Simulation summary

Calculations on Hf_Ta in TaW (Cmmm) (1 of 16 replaced) with DFT-r2SCAN yield an a-axis lattice constant of 3.230 angstrom, a lattice parameter b of 4.639 angstrom, a lattice parameter c of 4.519 angstrom, a ⟨dNN⟩ (dopant site, 8-fold coordination) of 2.829 angstrom and a volume change per atom of 0.477 %. With DFT-PBE, we obtain for Ni3Ag3Al2 (Pmm2) an a-axis lattice constant of 4.344 angstrom, a lattice parameter b of 5.521 angstrom and a lattice parameter c of 4.735 angstrom. With DFT (LDA), we obtain for BaSrTiSnO6 (Pmm2) an a-axis lattice constant of 5.593 angstrom, a lattice parameter b of 5.616 angstrom and a lattice parameter c of 4.017 angstrom. With DFT-PBE, we obtain for Hf2ZrC3 (P-3m1) an a-axis lattice constant of 3.304 angstrom, a lattice parameter c of 8.096 angstrom, a crystallographic density Dx of 10.51 g/cm3, a mean NN distance of 2.334 angstrom and a minimum atomic pair distance r_min of 2.331 angstrom. Calculations on Pb2SSe (P4/mmm) with DFT (LDA) yield an a-axis lattice constant of 4.203 angstrom, a lattice parameter c of 5.940 angstrom, a crystallographic density Dx of 8.314 g/cm3, a mean NN distance of 2.970 angstrom and a minimum atomic pair distance r_min of 2.970 angstrom. Calculations on Sn substituting for Al (next to 8 Al and 4 Mo) in NbMoAl6 (P4/mmm) (1 in 24) with DFT-PBE yield an a-axis lattice constant of 3.857 angstrom, a lattice parameter c of 8.522 angstrom, a ⟨dNN⟩ (dopant site, 12-fold coordination) of 2.887 angstrom and a volume change per atom of 1.709 %. As measured, PbSe (clausthalite, cubic, Fm-3m) has a density of 8.1 g/cm³ (single crystal). With rev-vdW-DF2, we obtain for PbSe (lead monoselenide) (Cmcm) an a-axis lattice constant of 4.282 angstrom, a lattice parameter b of 11.99 angstrom, a lattice parameter c of 4.472 angstrom, a crystallographic density Dx of 8.279 g/cm3, a mean NN distance of 2.846 angstrom and a mean layer spacing of 5.994 angstrom. With rev-vdW-DF2, we obtain for WMo3Te8 (P-6m2) an a-axis lattice constant of 3.535 angstrom and a lattice parameter c of 28.15 angstrom. Calculations on O_N (next to 3 Hf and 3 Zr) in HfZr2N3 (P-3m1) (1 of 12 replaced) with DFT-PBEsol yield an a-axis lattice constant of 3.205 angstrom, a lattice parameter c of 7.871 angstrom, a ⟨dNN⟩ (dopant site, 6-fold coordination) of 2.324 angstrom and a volume change per atom of 0.074 %. Calculations on Au2BiSn (P-6m2) with DFT-PBE yield an a-axis lattice constant of 4.544 angstrom, a lattice parameter c of 5.658 angstrom, a crystallographic density Dx of 11.84 g/cm3, a mean NN distance of 2.878 angstrom and an average distance between Au and its 8 nearest neighbours of 2.943 angstrom. With DFT-PBEsol, we obtain for Ti_Bi in LaBiAl2O6 (R32) (1 of 4 replaced) an a-axis lattice constant of 5.325 angstrom, a lattice parameter c of 12.99 angstrom, a ⟨dNN⟩ (dopant site, 3-fold coordination) of 2.081 angstrom and a volume change per atom of -1.182 %. With PBE+D3(BJ), we obtain for HfVS4 (P2/m) an a-axis lattice constant of 5.586 angstrom, a lattice parameter b of 3.406 angstrom, a lattice parameter c of 5.918 angstrom, a crystallographic density Dx of 5.274 g/cm3, a mean NN distance of 2.411 angstrom and an interaxial angle β in the conventional cell of 90.12 deg. Calculations on Ge_Al in In2GaAlO6 (R3) (1 of 4 replaced) with DFT-PBEsol yield an a-axis lattice constant of 5.242 angstrom, a lattice parameter c of 13.63 angstrom, a ⟨dNN⟩ (dopant site, 6-fold coordination) of 1.941 angstrom and a volume change per atom of 1.579 %. With DFT-PBEsol, we obtain for Sb_Sn (8-fold site) in shandite Co3Sn2S2 (1 of 8 replaced) an a-axis lattice constant of 5.296 angstrom, a lattice parameter c of 12.95 angstrom, a ⟨dNN⟩ (dopant site, 8-fold coordination) of 2.686 angstrom and a volume change per atom of 0.004 %. With DFT-PBE, we obtain for Hf3TaNb2C6 (P-3m1) an a-axis lattice constant of 3.220 angstrom and a lattice parameter c of 15.84 angstrom. Calculations on V substituting for Ti in rock-salt TiN (Fm-3m) (1 in 16) with DFT-PBEsol yield an a-axis lattice constant of 4.198 angstrom, a ⟨dNN⟩ (dopant site, 6-fold coordination) of 2.093 angstrom and a volume change per atom of -0.588 %. Calculations on GaAl2N3 (Imm2) with DFT-PBEsol yield an a-axis lattice constant of 3.127 angstrom, a lattice parameter b of 9.377 angstrom, a lattice parameter c of 4.415 angstrom, a crystallographic density Dx of 4.251 g/cm3, a mean NN distance of 1.901 angstrom and a minimum atomic pair distance r_min of 1.890 angstrom. Experimentally, ZrSiS (P4/nmm) has a = 3.55 Å (tetragonal) and a density of 4.91 g/cm³ (tetragonal, directly measured density). Calculations on ZrSiS (P4/nmm) with DFT-r2SCAN yield an a-axis lattice constant of 3.549 angstrom, a lattice parameter c of 8.142 angstrom, a crystallographic density Dx of 4.901 g/cm3, a mean NN distance of 2.611 angstrom and a minimum atomic pair distance r_min of 2.510 angstrom. Measurements on CrSb (P63/mmc) find a = 4.14, c = 5.51 Å (hexagonal, X-ray diffraction) and a density of 7.11 g/cm³ (hexagonal, 298 K). Calculations on NiAs-type chromium monoantimonide with DFT (LDA) yield an a-axis lattice constant of 3.896 angstrom, a lattice parameter c of 5.616 angstrom, a crystallographic density Dx of 7.816 g/cm3, a mean NN distance of 2.652 angstrom and a minimum atomic pair distance r_min of 2.652 angstrom. Calculations on Cr_Mn (site 1 of 2) in BiMn2SbO6 (R3) (1 of 6 replaced) with DFT-PBE yield an a-axis lattice constant of 5.593 angstrom, a lattice parameter c of 14.04 angstrom, a ⟨dNN⟩ (dopant site, 6-fold coordination) of 2.013 angstrom and a volume change per atom of -0.621 %. Calculations on chalcopyrite InGaP2 with DFT-PBEsol yield an a-axis lattice constant of 5.667 angstrom, a lattice parameter c of 11.24 angstrom, a crystallographic density Dx of 4.535 g/cm3, a mean NN distance of 2.407 angstrom and a minimum atomic pair distance r_min of 2.363 angstrom. As measured, RbAsO2 (Pbcm) has a = 7.297, b = 7.752, c = 5.411 Å (crystal structure determination, on the paper's own axes). Calculations on RbAsO2 (rubidium metaarsenite) (Pbcm) with DFT-r2SCAN yield an a-axis lattice constant of 7.416 angstrom, a lattice parameter b of 7.803 angstrom, a lattice parameter c of 5.489 angstrom, a crystallographic density Dx of 4.023 g/cm3, a mean NN distance of 2.022 angstrom and an average distance between Rb and its 8 nearest neighbours of 3.040 angstrom. When K2CaC2O6 (R-3m) is measured, a = 5.382, c = 18.156 Å (diffraction). Calculations on buetschliite (K2CaC2O6) with DFT-r2SCAN yield an a-axis lattice constant of 5.401 angstrom and a lattice parameter c of 17.94 angstrom. Calculations on Ge (germanium) (R-3m) (+1.6% biaxial strain in the (111) plane) with DFT-PBE yield an a-axis lattice constant of 4.141 angstrom and a lattice parameter c of 9.926 angstrom.